{"compound": "Co2P (111) surface", "space_group": "P-6, #174", "method": "r2SCAN", "surface energy per unit area [J/m2]": 1.7}
{"compound": "CdCuKTe2", "space_group": "Pnma, #62", "system": "temperature: 300", "method": "Boltzmann equation in r2SCAN", "mean relative phonon linewidth at 300 K (r2SCAN) [%]": 11.8}
{"compound": "CF7NO", "space_group": "P1, #1", "method": "HSE06", "calculated E_gap [eV]": 7.9}
{"compound": "O6RuTiY", "space_group": "P312, #149", "method": "r2SCAN", "enthalpy of formation [eV atom⁻¹]": -2.6}
{"compound": "La3N11Si6", "space_group": "P4bm, #100", "method": "r2SCAN", "shear modulus [GPa]": 104, "tensile modulus [GPa]": 258}
{"compound": "MgS3Te (10-10) surface", "space_group": "P6_3, #173", "method": "r2SCAN+rVV10", "surface energy per unit area [J/m2]": 0.4}
{"compound": "Rb2CdGeS4", "space_group": "Pca21", "method": "HSE06", "calculated E_gap [eV]": 3.4}
{"compound": "Ag2RbTaTe4", "space_group": "Pna2_1, #33", "method": "r2SCAN", "enthalpy of formation [eV atom⁻¹]": -0.5}
{"compound": "AlFe4Si3", "space_group": "P4/mmm, #123", "method": "r2SCAN", "K0 [GPa]": 260}
{"compound": "Rb2Li2Mg3H5F5", "space_group": "Immm", "method": "r2SCAN+rVV10", "K0 [GPa]": 52}
{"compound": "Co12InMnSn6ZnZr7", "space_group": "Imm2, #44", "method": "r2SCAN", "density ρ [g/cm^3]": 8.32, "energy above the convex hull of competing phases [meV atom⁻¹]": 71, "E_coh [eV atom⁻¹]": 4.72, "N(EF) [per eV per atom]": 0.28}
{"compound": "Li2PdO2", "space_group": "Immm", "method": "PBEsol", "volume per atom [Å³ per atom]": 10, "experiment": "volume 10.41 Å³/atom (diffraction)"}
{"compound": "GaS2SbSe", "space_group": "Cmc2_1, #36", "method": "DD-r2SCANH with spin-orbit coupling", "calculated E_gap [eV]": 2.3}
{"compound": "As2BaO6 (10-12) surface", "space_group": "P6_3/mcm, #193", "method": "r2SCAN", "surface energy per unit area [J/m2]": 0.6}
{"compound": "LiAlP2Se6", "space_group": "P-31c", "system": "(0001) surface", "method": "r2SCAN+rVV10", "surface energy per unit area [J/m2]": 0.1}
{"compound": "Bi2O5", "space_group": "C2/c", "system": "(31-1) surface", "method": "r2SCAN+rVV10", "WF [eV]": 6.3}